First-principles data

## Ta2CSi (space group Pmc2_1)
DFT-PBEsol results
formation enthalpy: -0.21 eV atom⁻¹

## GeSSe (space group P1)
PBE+D3(BJ) results
remark: doubtful: it includes the strain energy of another functional's geometry
relative energy vs. I212121 ordering: 0.331 meV/atom

## PbSrSn2Se6 (space group Imm2)
HSEsol results
calculated direct band gap: 0.565 eV

## ordered Hf0.75Zr0.25O2 (space group Amm2), -0.75% isotropic strain within the (001) plane
DFT-PBE results
a-axis lattice constant: 3.571 Å
unit-cell edge length b: 7.139 Å
lattice constant c: 10.52 Å
theoretical density: 9.348 g cm⁻³
mean NN distance: 2.059 Å
minimum first-shell coordination distance d_min of Hf: 2.054 Å

## CoP3 (space group Im-3), +1.5% isotropic strain within the (111) plane
PET-MAD-S 1.6 (machine-learned potential) results
E_strained − E_unstrained: 5.459 meV/atom
average in-plane normal stress (+ tensile, − compressive): 4.019 GPa

## ordered WS1.25Se0.75 (space group Pm), ordered, space group Pm, 35% unlike pairs
SCAN results
calculated E_g: 0.97 eV

## NaMoO2 (space group R-3m)
LDA (VWN) results
DOS near E_F (about ±0.2 eV): 0.267 states/eV per atom
mean carrier speed at the Fermi energy: 6.512 10⁵ m/s

## Cs2Cd2Br3F3 (space group R-3m)
SevenNet-0 (machine-learned potential) results
stiffness matrix element C44: 13.05 GPa
Poisson's ratio (Voigt–Reuss–Hill average): 0.316
polycrystalline longitudinal sound velocity: 3.338 km s⁻¹
transverse sound velocity v_t of the polycrystalline aggregate: 1.733 km s⁻¹
Debye temperature from elastic constants: 192.6 K

## ZrTaSnSe6 (space group P3m1), +1% uniaxial strain along [11-20], other dimensions held
DFT (LDA) results
DOS near E_F (about ±0.2 eV): 0.316 states/eV per atom

## ordered Sn0.25Ge0.75O (space group Pm)
rev-vdW-DF2 results
average volume per atom: 16.7 Å^3/atom

## V8Cr2O15F5 (space group Amm2)
DFT-r2SCAN results
largest local magnetic moment (spin contribution): 2.870 Bohr magnetons

## WVMo2O8 (space group Pmmm)
DFT-r2SCAN results
remark: doubtful: it includes the strain energy of another functional's geometry
formation enthalpy: -2.19 eV atom⁻¹

## IrCu (space group P-6m2), +2.25% isotropic strain within the (0001) plane
PET-OMat-S (machine-learned potential) results
E_strained − E_unstrained: 19.20 meV/atom
average in-plane normal stress (+ tensile, − compressive): 9.643 GPa

## rutile GeO2, -2% isotropic strain within the (001) plane
RPBE results
average volume per atom: 10.0 Å^3/atom
measured: unstrained GeO2 (P42/mnm): volume 9.26 Å³/atom (diffraction)

## PbTe (space group P6_3/mmc)
CHGNet 0.3.0 (machine-learned potential) results
softest optical mode frequency at q = 0 (negative if unstable): 17.42 cm-1

## TlI (space group Fm-3m), -0.5% biaxial strain in the (001) plane
DFT (LDA) results
one-third of the trace of the high-frequency dielectric tensor: 5.897
measured: unstrained TlI (Cmcm): electronic permittivity 7.7 (square of refractive index, labelled sodium D line)